At the SevenNet-l3i5 (machine-learned potential) level, Au₃AsSe₃ (R3c) shows an elastic tensor component C44 of 11.15 GPa, a Poisson's ratio (Voigt–Reuss–Hill average) of 0.336, a longitudinal wave speed cL in a polycrystal of 2.129 km/s, a vt (polycrystal) of 1.059 km/s and a ΘD (elastic) of 121.5 K.
According to rVV10, XeC₂O₄F₂ (C2/m) (1 GPa) has an effective mass of electrons of 2.11 m_0.
According to WC, CsCl-type strontium monoselenide has an effective mass of electrons of 0.39 m_0.
At the AM05 level, cesium hexafluorobromate(V) (R3̄m) (lattice fixed to that of CsClF₆) shows a calculated VBM–CBM gap of 3.5 eV.
According to LDA, Hf₃FeIr₂ (P4/mmm) (remark: doubtful) has a magnetization M of 0.2 μ_B/atom.
At the r²SCAN+D3(BJ) level, In₃B₃N₄P₂ (Amm2) shows a formation energy of 0.0 eV atom⁻¹.
At the rev-vdW-DF2 level, 2H-tungsten(IV) selenide shows a hole conductivity effective mass (directional harmonic mean) of 0.897 m_0. In experiments on WSe2 (monolayer, P63/mmc), the hole mass is 0.45 m_e (monolayer, temperature dependence of Shubnikov-de Haas oscillation amplitude).
At the r²SCAN level, Mn2CoSi3 (Cmmm) (+4.5% uniaxial strain along [100], other dimensions held) (remark: doubtful) shows an E_strain of 23.93 meV atom⁻¹.
At the GGA-PBEsol level, ordered Ga₀.₈Al₀.₂As (I4̄) (+0.5% biaxial strain parallel to (001)) shows a calculated direct band gap of 0.622 eV. As measured, Ga0.8Al0.2As (alloy, F-43m) has a band gap of 1.76 eV (film, low temperature, -400 mV bias, photocurrent onset).
According to PBE0-1/3, Rb₂FeBr₅ (I4mm) (remark: not the ground state) has a magnetization M of 0.6 μ_B/atom.
According to HSE, A15 Cr₃Rh (Pm3̄n) (+0.5% biaxial strain parallel to (001)) has a volume per atom of 12 Å3/atom.
According to GGA-PBEsol, Cr2NiB2 (Immm) has a wavenumber of the lowest-lying optical phonon at the Brillouin zone centre (negative if imaginary) of 206.7 cm-1.
At the MEAM (force field) level, NiCu₆ (C2/m) (uniaxial strain ε = +1.5% along [010]) shows an E_strain of 1.173 meV atom⁻¹ and a σ (uniaxial, tension positive) of 2.079 GPa.
At the GGA-PBEsol level, NiPdAu7 (P-31m) shows a mean density of states in a window of roughly ±0.4 eV centred on EF of 0.558 states/eV per atom.
At the PET-OMat-S+D3(BJ) (machine-learned potential) level, C₁₀H₄Cl₂N₄Se₄ (P2₁/c) (remark: doubtful: it relaxed to a cell whose proportions differ from the given one's by over 8%) shows an arithmetic mean of the Voigt and Reuss shear moduli of 9.71 GPa, a Hill Young's modulus EH of 23.71 GPa and a Poisson's ratio (Voigt–Reuss–Hill average) of 0.221.
At the r²SCAN level, YIr₂In (P6₃/mmc) (lattice fixed to that of YNi₂In) shows a mean density of states in a window of roughly ±0.2 eV centred on EF of 1.047 states/eV per atom.
At the GAM level, Nb₃MoRu₂ (P4/mmm) (remark: without LO-TO splitting) shows a top zone-centre optical mode of 261 cm-1.
According to LDA, Sc₂MnAuC (P4/mmm) (remark: not the ground state; doubtful) has a magnetization M of 0.0 μ_B/atom.
According to GGA-PBEsol, Rh₅Fe (P4/mmm) (5 GPa) (remark: not the ground state) has a volumetric strain of -1.804 %.
According to r²SCAN+D3(BJ), SnZrSe₂Te₂ (Cm) has a shortest Zr–neighbor distance in the first coordination shell of 2.629 Å and a first-shell Zr bond distance (max.) of 2.984 Å.
According to PET-OMat-S (machine-learned potential), ScTiNi (P6̄2m) has an arithmetic mean of the Voigt and Reuss shear moduli of 29.04 GPa, a Hill Young's modulus EH of 79.66 GPa, an elastic tensor component C11 of 135.7 GPa, an elastic tensor component C12 of 111.2 GPa, an elastic tensor component C13 of 72.03 GPa and an elastic tensor component C33 of 149.4 GPa.
At the GGA-PBEsol level, FeGa (Pm3̄m) shows a volume per atom of 12 Å3/atom. Experiment gives FeGa (R-3m) a volume of 13.33 Å³/atom (diffraction).
At the PET-OMAD-S (machine-learned potential) level, Ru₇Sn₃ (C2/m) shows a formation energy of 0.2 eV atom⁻¹.
According to GGA-PBEsol, Cu₃AsS₄ (Pc) (remark: doubtful: it relaxed to a cell whose proportions differ from the given one's by over 8%) has a mean density of states in a window of roughly ±0.4 eV centred on EF of 0.573 states/eV per atom and a relative energy E_rel (reference: I4̄2m ordering) of 48.89 meV atom⁻¹.
According to TASK, ordered Ga₀.₂₅Al₀.₇₅P₀.₅As₀.₅ (Amm2) (-2.4% biaxial strain parallel to (010)) has a calculated VBM–CBM gap of 1.9 eV.
At the SevenNet-l3i5 (machine-learned potential) level, La₂ScSn₂ (Immm) shows a wavenumber of the lowest-lying optical phonon at the Brillouin zone centre (negative if imaginary) of 46.27 cm-1.
At the r²SCAN+rVV10 level, CCl3F3Si (C2/m) shows a formation energy of -1.6 eV atom⁻¹.
According to EAM (force field), Ti₅Co₆Cu (Immm) (uniaxial strain ε = -1.5% along [001]) (remark: doubtful: it relaxed to a cell whose proportions differ from the given one's by over 8%) has an E_strain of 0.581 meV atom⁻¹ and a σ (uniaxial, tension positive) of -0.946 GPa.
At the GFN1-xTB (tight binding) level, Si (Ia-3) shows a wavenumber of the lowest-lying optical phonon at the Brillouin zone centre (negative if imaginary) of 141.8 cm-1.
According to GGA-PBEsol, L12 Ni₃Ge (Pm3̄m) has a crystallographic density Dx of 9.423 g/cm3, an average nearest-neighbor distance ⟨dNN⟩ of 2.493 Å, a lattice constant a of 3.526 Å and a mean bond length between the Ni site and its 12 nearest neighbours of 2.493 Å. Experimentally, it has a = 3.57 Å (ordered Cu3Au type).
According to TASK, LuScC₃N₆ (Cm) has a median energy of optical excitations of 7.777 eV.
According to PET-OMat-S (machine-learned potential), La3MnSb5 (P63/mcm) has a volume per atom of 28 Å3/atom.